First-principles data

According to r2SCAN+rVV10, rhombohedral YTaC2 in R-3m has a density of 9.33 g/cm³, an energy above competing phases of -15 meV/atom, a cohesive energy of 7.69 eV/atom and a states at Fermi level of 0.14 per eV per atom.
At the DFT-r2SCAN level, tetragonal ZrZnAl2(211) surface in P4/mmm shows a surface energy of 1.82 J/m².
According to DFT-r2SCAN, monoclinic FeSiB in C2/m has a shear modulus of 156 GPa and a Young's modulus of 376 GPa.
At the DFT-r2SCAN level, tetragonal Sr2CuO2Se in P4/mmm shows a net magnetic moment of 0.00 μB per atom.
According to DFT-r2SCAN, Co8Al in I4/mmm has a bulk modulus of 197 GPa.
At the DFT-r2SCAN level, the (170) surface of ScNiGa2 in Cmcm (no spin) shows a surface energy of 1.59 J/m².
According to DFT-r2SCAN, triclinic BiZn2VO6 in P-1 has a bulk modulus of 83 GPa.
Experimentally, LiN3 (C2/m) has a bulk modulus of 19.1 GPa (equation of state). According to r2SCAN+rVV10, LiN3 in C2/m has a bulk modulus of 43 GPa.
At the DFT-r2SCAN level, the (211) surface of ZnNi2O4 in I41/a shows a surface energy of 1.41 J/m².
At the DFT-r2SCAN level, orthorhombic NaSbClF3 in Pbca shows a formation energy of -2.36 eV per atom.
At the DFT-r2SCAN level, trigonal Ti4TaGe3(0001) surface in P-31m shows a surface energy of 1.86 J/m².
According to DFT-r2SCAN, monoclinic Ce3GeTe2(111) surface in C2/m has a surface energy of 0.85 J/m².
According to DFT-HSE06, triclinic MnIn8(PF6)7F6 in P1 has a calculated band gap of 2.01 eV.
At the DFT-r2SCAN level, BaInF5 in P21/c shows a volume of 16.2 Å³ per atom.
According to the study of adsorption in HSE06 (starting from r2SCAN's structures), trigonal Sc4In2O9(0001) surface in P-3c1 (slab: large) has an adsorption energy of F by HSE06 of 0.953 eV.
At the DFT-r2SCAN level, cubic Zr4MoNi in F-43m shows a volume of 19.9 Å³ per atom.
At the DFT-r2SCAN level, orthorhombic TbMn4Si2 in Cmmm shows a shear modulus of 80 GPa and a Young's modulus of 189 GPa.
According to r2SCAN+rVV10, triclinic Ba15TiP48 in P1 (remark: the magnetic order is undecided) has a largest atomic moment of 1.33 μB, a magnetisation of 0.01 T and a lead of parallel spins over the best other order of 0.0 meV per magnetic atom.
Experimentally, GeS2 (phase not stated) has a formation enthalpy of -125.4 kJ/mol (298 K). At the rev-vdW-DF2 level, GeS2 in P21/c shows a formation energy of -0.33 eV per atom.
At the DFT-HSE06 level, monoclinic CuHgInTe3 in Cm shows a calculated least direct gap of 0.53 eV, a calculated band gap with spin-orbit coupling of 0.31 eV, a density of 6.57 g/cm³ and an energy above competing phases of 7 meV/atom.
At the the study of doping limits (r2SCAN+rVV10, against HSE06's band edges) level, layered hexagonal MgMoN2 shows a n-type doping limit below the conduction-band bottom of -0.35 eV, a p-type doping limit above the valence-band top of -1.84 eV and a higher doping limit of -0.35 eV.
According to DFT-HSE06, MgAl2O4 in P21/c has a calculated least direct gap of 5.81 eV.
At the G₀W₀@r2SCAN level, tetragonal NaAlSe2 in I4/mcm shows a calculated band gap by G0W0 of 4.07 eV.
At the DFT-r2SCAN level, monoclinic Hg2BeTe3 in Cc shows a density of 7.21 g/cm³, an energy above competing phases of 23 meV/atom and a cohesive energy of 2.19 eV/atom.